[DFT (LDA)] Ge2Ni2Y [I4/mmm]: density of states within about 0.4 eV of the Fermi level = 0.652 states/eV per atom
[LAK] CSi7 [Amm2]: density of states within about 0.4 eV of the Fermi level = 0.037 states/eV per atom
[PW91] β-cobalt(111) slab, film thickness 16.0 Å: work function = 5.11 eV [lab value: Co (fcc, Fm-3m): work function 5 eV]
[DFT-PBEsol] AlAs (aluminum arsenide), (001) film, thickness ≈ 8 Å: lattice constant a = 3.716 Å, mean distance to the nearest neighbour = 2.575 Å, height between the outermost atoms = 5.436 Å
[PBE+D4] Al5As6Ga [C2/m]: density of states within about 0.4 eV of the Fermi level = 0.277 states/eV per atom
[DFT-PBE] CoFe2Mn(110) slab [P4/mmm], film thickness 5.9 Å (remark: doubtful: it includes the strain energy of another functional's geometry): surface energy = 2.49 J/m2
[PBE+D3(BJ)] GaInSe2 [P-6m2], germanium at the gallium position (Ge_Ga), 25% Ge doping: lattice constant a = 3.935 Å, lattice constant c = 16.25 Å, mean distance from the doped site to its 4 nearest neighbours = 2.526 Å, change in volume per atom = 1.348 %
[DFT-PBE] GeO4Si(110) slab [C2221], film thickness 5.0 Å (remark: doubtful: it includes the strain energy of another functional's geometry): surface energy = 0.60 J/m2
[MACE-MPA-0 (machine-learned potential)] CoPtSi2 [Pmc21]: bulk modulus = 187 GPa
[DFT-PBE] HfO8Zr3 [Pmm2], tin at the zirconium position (Sn_Zr) (site 1 of 2), 1 of 6 replaced: calculated widest gap near the Fermi level = 3.976 eV, calculated gap between filled and empty levels = 3.976 eV
[DFT-PBEsol] GaLi2Rh [I-4m2], neutral antisite rhodium on the gallium sublattice (Rh_Ga), biaxially strained by -3% in the (001) plane, cell of 32 atoms: mean outward shift of the defect site's first shell of neighbours = -0.010 Å, largest shift of a host atom = 0.048 Å
[DFT-PBE] In2SSe, sheet: lattice constant a = 4.003 Å, height between the outermost atoms = 5.273 Å
[PBE+D3] Al2Ga2InSb5(100) slab [Imm2], film thickness 8.9 Å: ionization potential = 4.63 eV
[PBE+SOC] zincblende zinc selenide(110) slab, film thickness 12.2 Å: electron affinity = 4.06 eV [lab value: electron affinity 4.12 eV ((110) face, photoemission ionisation energy minus band gap)]
[DFT-PBE] Al4Ni3 [C2/m]: lattice constant a = 11.41 Å, lattice constant b = 3.883 Å, lattice constant c = 4.798 Å, density = 4.657 g/cm³, mean distance to the nearest neighbour = 2.417 Å, β of the conventional cell = 107.7 °
[DFT-PBEsol] Ga2InP3 [I-4m2], neutral indium-site vacancy (V_In), 30 atoms per supercell, pure elements as reference: formation energy = 3.64 eV
[MACE-MPA-0 (machine-learned potential)] ClCsO3(100) slab [Pmn21], film thickness 13.1 Å: surface energy = 0.22 J/m2
[DFT-PBE] MoSe8W3 [P-6m2], iodine at the selenium position (I_Se) (site 1 of 4), 1 of 24 replaced (remark: doubtful): net spin moment of the cell = 0.000 μB, largest spin moment on one atom = 0.000 μB
[DFT (LDA)] CdSb (cadmium antimonide) [Pbca], (010) surface, film thickness 8.3 Å: ionization potential = 4.66 eV
[r²SCAN+rVV10] BiSbTe3 [R3m], sheet, 1L: calculated band gap = 1.00 eV
[MACE-MPA-0 (machine-learned potential)] Al2Ga2GeO8(001) slab [C2/m], film thickness 22.9 Å: surface energy = 1.15 J/m2
[DFT-PBEsol] PbHfNP [R3m], sheet, 3 layers: density of states within about 0.2 eV of the Fermi level = 0.383 states/eV per atom
[DFT-PBE] InGa4P3As2 [Cm], neutral Ga vacancy (site 3 of 4), 30-atom cell, from the pure elements (remark: doubtful): formation energy = 3.14 eV
[DFT-r2SCAN] diaspore (AlHO2) [Pnma], (010) surface, film thickness 5.7 Å (remark: doubtful: it includes the strain energy of another functional's geometry): surface energy = 1.63 J/m2 [lab value: AlHO2 (boehmite, Cmcm): mean surface energy 0.5 J/m² (surface enthalpy)]
[optB88-vdW] CNbV [P21/m] (remark: doubtful: it includes the strain energy of another functional's geometry): formation energy = -0.48 eV/atom
[DFT (LDA)] MoNb2S8W [Pmm2], tantalum at the molybdenum position (Ta_Mo), 1 of 4 replaced (remark: doubtful: it includes the strain energy of another functional's geometry): substitution energy = -0.43 eV
[DFT (LDA)] CdCl2-type nickel iodide, sheet, 1L (remark: not the ground state; doubtful: it includes the strain energy of another functional's geometry): formation energy = -0.34 eV/atom
[DFT (LDA)] KNbO3 (potassium niobate) [Pm], rhenium at the niobium position (Re_Nb), biaxial ε∥ = +2.25% on (001), doping level 1/6 (remark: doubtful): lattice constant a = 3.878 Å, mean distance from the doped site to its 6 nearest neighbours = 1.922 Å
[DFT-PBEsol] ThCr2Si2-type As2BaRh2(101) slab, film thickness 7.7 Å: surface energy = 0.91 J/m2
[DFT (LDA)] Al2Ga3InN6 [P-4m2], carbon at the nitrogen position (C_N) (site 3 of 3), 16.7% C doping: calculated gap between filled and empty levels = 0.000 eV
[HSE06@PBE] Cl2KNa [R-3m]: calculated smallest direct gap = 6.234 eV
[PET-OMAD-S+D3(BJ) (machine-learned potential)] CrSi2 [P6422], (0001) surface, 8.4 Å film: surface energy = 2.80 J/m2